{"formula": "monoclinic Cs2PbZn2S4", "sg": "C2/m", "case": "(001)-plane biaxial strain: -0.8%", "xc": "PET-OMat-S (machine-learned potential)", "E(ε) − E(0) [meV/atom]": 0.695, "average in-plane stress (σ_xx + σ_yy)/2 (tensile > 0) [GPa]": -0.479}
{"formula": "orthorhombic Mn2Fe5Co", "sg": "Imm2", "xc": "DFT-PBEsol", "mean atomic volume [Å^3/atom]": 10}
{"formula": "tetragonal Sc2AuIn", "sg": "P4/mmm", "xc": "DFT-PBEsol", "bulk modulus B_0 [GPa]": 90}
{"formula": "Pt2In", "sg": "P63/mmc", "case": "+2% biaxial strain in the (0001) plane", "xc": "DFT-PBEsol", "calculated band-gap energy [eV]": 0.0}
{"formula": "monoclinic WNb2Ge2Si4", "sg": "C2/m", "xc": "DFT-r2SCAN", "E_form [eV per atom]": -0.3}
{"formula": "trigonal NbWCN", "sg": "P3m1", "case": "P = 12 GPa", "xc": "DFT (LDA)", "density of states within about 0.2 eV of the Fermi energy [states/eV per atom]": 0.447}
{"formula": "double perovskite MgLa2GeO6", "case": "(0001)-plane biaxial strain: -2%", "xc": "TASK", "CBM effective mass [m_e]": 1.63}
{"formula": "tetragonal Pd4Ni", "sg": "I4/mmm", "xc": "EAM (force field)", "VRH shear modulus G [GPa]": 49.39, "Hill-averaged Young's modulus [GPa]": 135.7, "C11 [GPa]": 261.4, "C12 [GPa]": 119.2, "C13 [GPa]": 160.6, "C33 [GPa]": 206.1}
{"formula": "orthorhombic Pt6Cu2Zn", "sg": "Fmmm", "xc": "DFT-PBEsol", "density of states within about 0.2 eV of the Fermi energy [states/eV per atom]": 0.917, "VRH shear modulus G [GPa]": 77.56, "Hill-averaged Young's modulus [GPa]": 210.2, "ν (Hill average)": 0.355, "longitudinal sound velocity v_l (polycrystalline) [km s⁻¹]": 4.379, "transverse wave speed c_T in a polycrystalline solid [km s⁻¹]": 2.077}
{"formula": "trigonal Pt2Al3", "sg": "P-3m1", "case": "-2% uniaxial deformation along [11-20]", "xc": "PET-MAD-S 1.6 (machine-learned potential)", "mean atomic volume [Å^3/atom]": 16}
{"formula": "trigonal Sr3Ta2ZrO9", "sg": "P-3m1", "xc": "revTPSS", "E_form [eV per atom]": -3.0}
{"formula": "cubic CsKNaYCl6", "sg": "F-43m", "xc": "optB88-vdW", "CBM effective mass [m_e]": 0.44}
{"formula": "tetragonal NiNbGe2", "sg": "P4/nmm", "case": "FM", "xc": "DFT-PBEsol", "net magnetic moment μ [μB/atom]": 0.1}
{"formula": "monoclinic C4H4N6O5", "sg": "P2_1/c", "xc": "SevenNet-l3i5+D3(BJ) (machine-learned potential)", "E_form [eV per atom]": -0.2}
{"formula": "tetragonal dilithium cyanamide", "sg": "I4/mmm", "case": "(001)-plane biaxial strain: +0.5%", "xc": "DFT (LDA)", "remark": "without LO-TO splitting", "highest Γ-point phonon frequency [cm⁻¹]": 2093, "experimental value": "unstrained Li2CN2 (I4/mmm): highest zone-centre phonon 2035 cm⁻¹ (powder, diffuse-reflectance FTIR)"}
{"formula": "hexagonal V4ZnSnC2", "sg": "P-6m2", "xc": "DFT-PBEsol", "density of states within about 0.2 eV of the Fermi energy [states/eV per atom]": 0.656}